## TaNb2MoP4 (P3m1), on the lattice of TaW2MoP4
HSE06 results
theoretical band gap: 0.00 eV

## tetragonal GaAl₃N₄ (P4̄m2), +1% biaxial strain in the (100) plane
GW (G0W0@r²SCAN) results
theoretical band gap: 4.62 eV
lab value: Al0.75Ga0.25N (alloy, wurtzite, P63mc): band gap 5.25 eV (film, 300 K, deep-UV photoluminescence)

## Mg2Sc2Pt4B (I4/mmm)
HSE06 results
theoretical band gap: 0.00 eV

## CsAlSi (P63/mmc)
HSE06 results
theoretical band gap: 0.53 eV

## monoclinic Ca₄Sn₂TeSe₅ (C2/m)
HSE06 results
theoretical band gap: 1.72 eV

## rhombohedral In₅As₂Sb₃ (R3̄m)
HSE12 results
theoretical band gap: 0.00 eV
lab value: InAs0.4Sb0.6 (alloy, F-43m): optical gap 0.1 eV (298 K, approximate composition of gap minimum; may be raised by Moss-Burstein shift, optical absorption)

## Ba2CuAgO8 (P1)
LC-ωPBE results
theoretical band gap: 7.80 eV

## CoPS (Pmn21), -1% uniaxial strain along [100]
LDA results
theoretical band gap: 0.00 eV
lab value: unstrained CoPS (pyrite-type derivative, tetragonal): band gap 0.4 eV (298 K)

## tetragonal Zr₃AgZn₂ (P4/mmm), -1.6% biaxial strain in the (001) plane
r²SCAN+rVV10 results
theoretical band gap: 0.00 eV

## rhombohedral Sr₂AsI (R3̄m), +1.5% uniaxial strain along [1-100]
GW (G0W0@r²SCAN) results
theoretical band gap: 2.68 eV

## tetragonal MgYScPt₂ (I4̄m2), +1.5% biaxial strain in the (001) plane
PBEsol results
theoretical band gap: 0.00 eV

## cubic dicalcium silicide (Fm3̄m), +1.5% uniaxial strain along [001]
LDA results
theoretical band gap: 0.36 eV
lab value: unstrained Ca2Si (Pnma): band gap 0.9 eV (298 K, from conductivity slope or optical absorption edge, not stated which)

## trigonal Al₆P₂AsSb₃ (P3m1)
HSE06 results
theoretical band gap: 0.88 eV

## monoclinic Zn₄TeS₃ (Pm)
r2SCAN results
remark: doubtful: the cells may differ in a second way, such as a distortion that only some of them made, so their differences needn't come from the stated change
theoretical band gap: 1.53 eV

## monoclinic Sc₈Se₇S₅ (C2)
r²SCAN0 results
theoretical band gap: 2.34 eV

## cubic Li₂IrSb (F4̄3m)
WC results
theoretical band gap: 0.00 eV

## zinc-blende aluminium antimonide, +1.5% biaxial strain in the (110) plane
DD-PBE0 results
theoretical band gap: 1.52 eV
lab value: unstrained AlSb (zincblende, F-43m): band gap 1.6 eV (0 K)

## tetragonal CoPtSi₄ (P4/mmm), at 12 GPa
HISS+SOC results
theoretical band gap: 0.00 eV

## Sc2Zn3Ge (R-3m)
HISS results
theoretical band gap: 0.00 eV

## CsRbNa2Ti2O6 (Amm2)
PBE0-1/3 results
theoretical band gap: 6.82 eV

## RuB2-type osmium diboride, -2% biaxial strain in the (001) plane
HSE06 results
theoretical band gap: 0.00 eV
lab value: unstrained OsB2 (orthorhombic, Pmmn): band gap 0 eV (metallic, no gap)

## B3AlAsSb3 (R3m), on the lattice of B3AlPSb3
HSE06 results
theoretical band gap: 0.00 eV

## monoclinic TlCdInI₂Br₄ (C2)
HSE06 results
theoretical band gap: 3.09 eV

## monoclinic In₃AlN₃As (Cm)
revTPSS results
remark: doubtful: the gap is so narrow that the bands may be crossed or inverted
theoretical band gap: 0.05 eV